Computed values

Compound & Symmetry & Case & Functional & Remark & Result & measured \\
\hline
InGaAl₄As₆ & P3m1, no. 156 & neutral aluminum vacancy (site 4 of 4), 48-atom host supercell, chemical potentials taken from the elemental phases & DFT-PBEsol & doubtful & formation enthalpy 3.5 eV & - \\
(001)-oriented Co₂Ge surface & P4/nmm, no. 129 & d_slab = 17.5 Å & r²SCAN+rVV10 & - & electronic density of states near the Fermi level (within about 0.2 eV) 0.722 states/eV per atom; spin polarization P close to the Fermi level -39.05 %; largest local spin magnetic moment μ_spin 1.628 μ_B & - \\
Zr₂Ni₃CuGa₂ & P3m1, no. 156 & - & vdW-DF3-opt2 & - & electronic density of states near the Fermi level (within about 0.2 eV) 0.541 states/eV per atom & - \\
Co₂Al₃ & I4/mmm, no. 139 & - & DFT-PBEsol & - & min. optical phonon freq. at Γ (imag. as negative) 180.8 cm^-1 & - \\
Mo₂S₂SeTe & Pm, no. 6 & - & r²SCAN+D3(BJ) & - & theoretical band gap 0.8 eV & - \\
NbSi & P2₁3, no. 198 & - & WC & - & electronic density of states near the Fermi level (within about 0.4 eV) 0.517 states/eV per atom & - \\
Ti₄Si₂CN & P3̄m1, no. 164 & germanium atom occupying a silicon lattice site, sublattice concentration 1/8 & DFT-r2SCAN & - & electronic density of states near the Fermi level (within about 0.4 eV) 0.402 states/eV per atom & - \\
BaIrO₃ & C2/c, no. 15 & bromine atom occupying an oxygen lattice site (site 5 of 5), sublattice concentration 1/18 & DFT-HSE06 & - & electronic density of states near the Fermi level (within about 0.4 eV) 0.365 states/eV per atom & - \\
MnFeGa₁₂ & Amm2, no. 38 & - & DFT-r2SCAN & - & electronic density of states near the Fermi level (within about 0.4 eV) 0.333 states/eV per atom & - \\
Au₃Al₃SeS₅ & Cm, no. 8 & - & HISS & - & Hill-averaged shear modulus G_H 33.77 GPa; isotropic Young's modulus in the Voigt–Reuss–Hill (VRH) scheme 89.86 GPa; highest phonon frequency at q = 0 for the cell used in the calculation 476.3 cm^-1; enthalpy of mixing ΔH_mix from the R3̄m end members AuAlS₂ and AuAlSe₂ 8.276 meV/atom; polycrystalline Poisson's ratio ν (Hill average) 0.330; polycrystalline longitudinal sound velocity 4.571 km/s & - \\
ScRhCoIn & F4̄3m, no. 216 & neutral scandium vacancy, 32-atom supercell & DFT-r2SCAN & - & electronic density of states near the Fermi level (within about 0.4 eV) 0.454 states/eV per atom & - \\
CaIrP & - & film with its surfaces parallel to the (100) planes, ≈8-Å-thick layer with the outermost Ca substituted by Ba, indices in the ordered crystal's lattice basis & DFT-HSE06 & doubtful & work function 2.9 eV & - \\
SnGeSi₇C₃ & Cm, no. 8 & - & DFT-r2SCAN & - & mass density 3.735 g/cc; ⟨d_NN⟩ 2.053 Å; unit cell dimension a 13.49 Å; lattice constant b 3.440 Å; length of lattice vector c 8.400 Å; lattice parameter β (conventional cell) 104.7 ° & - \\
SrMoGeO5 & C2/c & neutral Ge vacancy, 32-atom cell & PBEsol+DMFT & - & maximum PM-phase persistent d-shell moment 0.521 μ_B; largest unscreened (instantaneous) d-shell local moment 1.633 μ_B & - \\
Si₈C₅Ge₃ & Cm, no. 8 & arsenic atom occupying a germanium lattice site (site 1 of 3), sublattice concentration 1/6 & DFT-r2SCAN & - & electronic density of states near the Fermi level (within about 0.4 eV) 0.123 states/eV per atom & - \\
Ba₂Ag₃In₄Ga & P4̄m2, no. 115 & neutral silver vacancy (4-fold site), 30-atom host supercell, chemical potentials taken from the elemental phases & N12 & doubtful: it includes the strain energy of another functional's geometry & formation enthalpy 0.5 eV & - \\
Sn₂Si₅ & C2/m, no. 12 & phosphorus atom occupying a silicon lattice site (site 2 of 5), sublattice concentration 1/30 & DFT-r2SCAN & - & unit cell dimension a 7.071 Å; lattice constant b 4.081 Å; length of lattice vector c 23.40 Å; average nearest-neighbor distance at the 4-coordinate dopant site 2.510 Å; relative change in mean atomic volume -0.124 % & - \\
HfS₃ & P2₁/m, no. 11 & indium atom occupying a sulfur lattice site (site 1 of 3), 4.17% In substitution & r²SCAN+rVV10 & doubtful & M_tot per cell 0.333 μ_B; largest local spin magnetic moment μ_spin 0.032 μ_B & - \\
(0001)-oriented Fe₄Co₃ surface & R3̄m, no. 166 & d_slab = 17.0 Å & DFT-r2SCAN & - & largest local spin magnetic moment μ_spin 3.266 μ_B & - \\
(101)-oriented Rh₄CoAl₅ surface & P4/mmm, no. 123 & d_slab = 11.6 Å & HISS & - & work function 3.6 eV & - \\
GaAs & P4₂/mnm, no. 136 & - & CHGNet 0.3.0 (machine-learned potential) & - & atomic volume 25 Å³ per atom & GaAs (F-43m): volume = 22.59 Å³/atom (diffraction) \\
Hf2VTe6 & C2/m & - & DFT (LDA) & - & electronic density of states near the Fermi level (within about 0.4 eV) 0.538 states/eV per atom; spin polarization P close to the Fermi level 55.92 %; largest local spin magnetic moment μ_spin 1.790 μ_B & - \\
PdTe₂O₅ & C2/c, no. 15 & neutral oxygen interstitial, 32-atom host supercell, chemical potentials taken from the elemental phases & rSCAN & doubtful: it includes the strain energy of another functional's geometry & formation enthalpy 0.8 eV & - \\
Nb₄Mo₃Ru₇ & P2/m, no. 10 & tantalum atom occupying a molybdenum lattice site (8-fold site), sublattice concentration 1/6 & r²SCAN+SOC & - & substitutional energy -1.3 eV & - \\